Calculations on Pb_Ag (site 2 of 4) in Ag7Cu2 (P-3m1) (site fraction 1/28) with TM yield a density of states within about 0.4 eV of the Fermi level of 0.297 states/eV per atom.

With LDA, we obtain for LiGeBiTe3 (P3m1) (remark: doubtful) a mean electronic relative permittivity of 23.75 and a long-wavelength refractive index (mean over directions) of 4.873.

Calculations on As2Nb3P (Imm2) with HSE12 yield a density of states within about 0.4 eV of the Fermi level of 0.151 states/eV per atom.

With MACE-MPA-0 (machine-learned potential), we obtain for Bi_Cd (site 1 of 2) in ordered Cd0.5Zn0.5S (Cm) (site fraction 1/8) a substitution energy of 1.78 eV.

With LDA, we obtain for ordered Hf2Ge0.5Si0.5 (P4/mcc) (remark: doubtful: it includes the strain energy of another functional's geometry) an energy of formation of -0.74 eV/atom.

Calculations on cadmium oxide (P6_3/mmc) with r2SCAN+rVV10 yield a volume of 15.4 Å³/atom. Experiment gives CdO (Fm-3m) a volume of 12.95 Å³/atom (diffraction).

With r2SCAN+SOC, we obtain for neutral Pt_Al in AlPt6Sc (P4/mmm) (relative to the pure elements, supercell of 32 atoms) (remark: doubtful: it includes the strain energy of another functional's geometry) a defect formation energy of 3.38 eV.

Calculations on Ge6Ta2Ti (C222) with PET-OMAD-S (machine-learned potential) yield a shear modulus (Hill average) of 99.73 GPa, a Young's modulus (Hill average) of 243.4 GPa, a Poisson's ratio (Hill average) of 0.220, a longitudinal speed of sound in a polycrystal of 5.288 km/s, a transverse speed of sound in a polycrystal of 3.167 km/s and an elastic Debye temperature of 416.7 K.

Calculations on Al2Co3W (P4/mmm) with optPBE-vdW yield a calculated band gap of 0.00 eV.

Calculations on neutral V_Ni in AlNiO4Sc (Imma) (28-atom simulation cell) with TASK (remark: not the ground state; doubtful) yield a calculated widest gap near the Fermi level of 1.314 eV.

Calculations on a thin film exposing the (11-20) face of CuFeSb (approx. thickness 8 Å, Ag instead of the outermost Cu) with r2SCAN yield a density of states within about 0.2 eV of the Fermi level of 0.456 states/eV per atom, a spin polarisation near the Fermi level of -15.15 % and a largest spin moment on one atom of 3.041 μB.

Calculations on a (001)-oriented surface of Cu4P2Y (P4_2/mnm) (film thickness 9.4 Å) with PBEsol yield a calculated band gap of 0.00 eV.

Calculations on BaSSe2 (P-42_1m) with mTASK yield a mean electron mass of 0.76 m_e.

With PBEsol, we obtain for Ga_Sn in Mg3Pd2RuSn3 (P-62m) (site fraction 1/9) a substitution energy of 0.00 eV.

Calculations on a (100)-oriented surface of stannite copper cadmium germanium sulfide (film thickness 13.6 Å) with r2SCAN yield a mean distance to the nearest neighbour of 2.258 Å, a distance between the film's outermost nuclei of 13.80 Å and a shortest distance between two atoms of 2.146 Å.

Calculations on Fe substituting for Bi in Cu2InBi2Se2O4 (I4/mmm) (1 in 8) with r2SCAN (remark: doubtful: it includes the strain energy of another functional's geometry) yield a substitution energy of 0.30 eV.

Calculations on the (11-20) surface of Ru (R-3m) (4.0 Å film) with PBEsol yield a surface energy of 3.53 J/m2.

Calculations on Al2Mo5Ti (P-4m2) with r2SCAN yield an energy of formation of -0.29 eV/atom.

With BLYP, we obtain for V substituting for Sn in Sr2SnO4 (P42/ncm) (1 in 4) a net spin moment of the cell of 1 μB and a largest spin moment on one atom of 0.897 μB.

With r2SCAN, we obtain for Al6B2N2AsP5 (P1) a mean electron mass of 0.24 m_e.

With PBEsol+DMFT, we obtain for Cu2Ti (P6_3/mmc) a largest lasting moment of a d shell in the paramagnet of 0.739 μB and a largest instantaneous moment of a d shell of 1.793 μB.

With HSE06, we obtain for Ag2Al5Cu2Ni (Cm) a density of states within about 0.4 eV of the Fermi level of 0.202 states/eV per atom.

With r2SCAN, we obtain for rutile molybdenum dioxide (P4_2/mnm) a volume of 10.9 Å³/atom. Measurements on it find a volume of 11.02 Å³/atom (diffraction).

Calculations on ordered In0.75Ga0.25Te (Cmmm) with r2SCAN yield a lattice constant a of 8.690 Å, a lattice constant b of 12.27 Å and a lattice constant c of 4.372 Å.